DFT results

| Compound | Space group | System | measured | Theory | Remark | Result |
|---|---|---|---|---|---|---|
| ordered Ga0.875Al0.125P | Pm | neutral P vacancy defect (site 3 of 6), 32-atom cell | - | HSE06 | - | computed largest E_g near the Fermi energy 1.283 eV; computed energy gap between occupied and unoccupied states 0.000 eV |
| CuPbF6 | P-1 | - | - | r²SCANh | - | computed largest E_g near the Fermi energy 2.217 eV; computed energy gap between occupied and unoccupied states 2.217 eV; largest local spin magnetic moment μ_spin 0.840 Bohr magnetons |
| Zr3GeO8 | I-42m | Cu at the Ge position, 1 in 4 | - | HSE06 | - | computed largest E_g near the Fermi energy 3.412 eV; computed energy gap between occupied and unoccupied states 1.752 eV; net μ_spin per cell 3 Bohr magnetons; largest local spin magnetic moment μ_spin 1.098 Bohr magnetons |
| HgCuAgGeTe4 | I-4 | neutral Ag vacancy defect, 32-atom cell | - | HSE06 | - | computed largest E_g near the Fermi energy 0.320 eV; computed energy gap between occupied and unoccupied states 0.000 eV |
| Cd3Mg2S4Te | I-4m2 | Cu at the Mg position, 10% Cu | - | HSE06 | doubtful: the k-mesh, or the interpolation on it, may be too coarse | computed largest E_g near the Fermi energy 1.370 eV |
| PdRaO2 | Cmcm | Se at the O position, 1 in 16 | - | mBEEF | - | computed largest E_g near the Fermi energy 1.211 eV; computed energy gap between occupied and unoccupied states 1.211 eV |
| potassium metathioborate | R-3c | Na at the K position, 1 in 6 | - | LDA | - | computed largest E_g near the Fermi energy 2.616 eV; computed energy gap between occupied and unoccupied states 2.616 eV |
| AlIn7P4As4 | Cmm2 | neutral As vacancy defect (next to 4 In), 32-atom cell | - | HSE06 | - | computed largest E_g near the Fermi energy 0.736 eV; computed energy gap between occupied and unoccupied states 0.000 eV |
| SnCa2GeSe4 | P2/m | neutral Se vacancy defect (next to 3 Ca, 1 Ge and 2 Sn), 32-atom cell | - | HSE06 | - | computed largest E_g near the Fermi energy 1.363 eV; computed energy gap between occupied and unoccupied states 1.363 eV |
| TaAlPb2O6 | R-3 | neutral Ta-on-Pb antisite defect, 40-atom cell | - | HSE06 | - | computed largest E_g near the Fermi energy 2.843 eV; computed energy gap between occupied and unoccupied states 0.587 eV; net μ_spin per cell 3 Bohr magnetons; largest local spin magnetic moment μ_spin 1.484 Bohr magnetons |
| ScAcO3 | Imma | neutral O vacancy defect (4-fold site), 30-atom cell | - | PBEsol | - | computed largest E_g near the Fermi energy 2.643 eV; computed energy gap between occupied and unoccupied states 0.996 eV |
| Ag3VSSe3 | R3m | - | - | M08-SO | - | computed largest E_g near the Fermi energy 4.201 eV; computed energy gap between occupied and unoccupied states 4.201 eV |
| BiLuBa2O6 | Fm-3m | neutral O vacancy defect, 30-atom cell | - | r2SCAN | - | computed largest E_g near the Fermi energy 1.691 eV; computed energy gap between occupied and unoccupied states 1.691 eV |
| MgZn3Se4 | P-43m | - | - | evGW@r²SCAN | - | computed largest E_g near the Fermi energy 3.072 eV; computed energy gap between occupied and unoccupied states 3.072 eV |
| CsCrVCl6 | P312 | neutral Cl vacancy, 27-atom cell | - | HSE06 | doubtful | computed largest E_g near the Fermi energy 1.614 eV |
| CdK2O2 | Pbcn | Ca at the K position, 1 in 16 | - | HSE06 | - | computed largest E_g near the Fermi energy 2.389 eV; computed energy gap between occupied and unoccupied states 0.000 eV |
| InAlSe3 | Cmc21 | neutral In-on-Al antisite, 30-atom cell | - | r²SCAN+D4 | - | computed largest E_g near the Fermi energy 1.591 eV; computed energy gap between occupied and unoccupied states 1.591 eV |
| rock-salt KCl | Fm-3m | O substituting for Cl, 6.25% O | undoped KCl (rocksalt, Fm-3m): band gap 8.4 eV | HSE06 | doubtful: differences from other cells or methods may come from unequal k-meshes, smearings or other settings | computed largest E_g near the Fermi energy 3.337 eV; computed energy gap between occupied and unoccupied states 3.337 eV |
| chalcopyrite silver aluminum disulfide | - | Ru at the Al position, 1 in 10 | undoped AgAlS2 (chalcopyrite, I-42d): band gap 3.13 eV | HLE16 | doubtful | computed largest E_g near the Fermi energy 1.313 eV |
| AlSc5N6 | Pmmm | neutral interstitial O, 48-atom cell | - | HSE06 | - | computed largest E_g near the Fermi energy 1.265 eV; computed energy gap between occupied and unoccupied states 1.265 eV |
| ZnHgMgSe3 | P3m1 | - | - | DD-RSH-CAM | - | computed largest E_g near the Fermi energy 1.628 eV; computed energy gap between occupied and unoccupied states 1.628 eV |
| HfGe4SiN8 | R3m | P substituting for N (next to 1 Si), 1 in 32 | - | r2SCAN | - | computed largest E_g near the Fermi energy 0.744 eV; computed energy gap between occupied and unoccupied states 0.744 eV |
| wolframite-type magnesium tungsten oxide | - | - | band gap 4.06 eV (wolframite, direct, optical absorption) | PBEsol+SOC | - | computed largest E_g near the Fermi energy 3.250 eV; computed energy gap between occupied and unoccupied states 3.250 eV |
| Bi2AuK5 | R-3m | - | - | PBEsol+D3(BJ) | - | computed largest E_g near the Fermi energy 0.201 eV; computed energy gap between occupied and unoccupied states 0.201 eV |
| magnesium acetylide | P42/mnm | Cu at the Mg position, 1 in 16 | - | DD-r²SCANH | - | computed largest E_g near the Fermi energy 4.109 eV; computed energy gap between occupied and unoccupied states 4.109 eV; net μ_spin per cell 1 Bohr magnetons; largest local spin magnetic moment μ_spin 0.680 Bohr magnetons |
| VRb2As2 | Ibam | Bi at the vanadium position, 1 in 6 | - | HISS | doubtful | computed largest E_g near the Fermi energy 0.737 eV |
| zircon-type hafnium orthosilicate | - | - | HfSiO4 (amorphous): band gap 6.0 eV | HSE06 | - | computed largest E_g near the Fermi energy 7.231 eV; computed energy gap between occupied and unoccupied states 7.231 eV |
| ordered Ga0.875Al0.125As | R3 | - | - | ωB97X | - | computed largest E_g near the Fermi energy 3.757 eV; computed energy gap between occupied and unoccupied states 3.757 eV |
| BiLa2O5 | C2 | - | - | B1WC | - | computed largest E_g near the Fermi energy 2.017 eV; computed energy gap between occupied and unoccupied states 2.017 eV |
| Sr2AsI | R-3m | - | - | AM05 | - | computed largest E_g near the Fermi energy 1.827 eV; computed energy gap between occupied and unoccupied states 1.827 eV |
| CuScSrTe3 | P21/m | neutral Sr vacancy defect, 24-atom cell | - | HSE06 | - | computed largest E_g near the Fermi energy 0.768 eV; computed energy gap between occupied and unoccupied states 0.000 eV |
| monoclinic scandium(III) oxide | - | Au at the Sc position (site 2 of 3), 1 in 12 | undoped Sc2O3 (Ia-3): band gap 6.3 eV | HSE06 | - | computed largest E_g near the Fermi energy 3.992 eV; computed energy gap between occupied and unoccupied states 3.992 eV |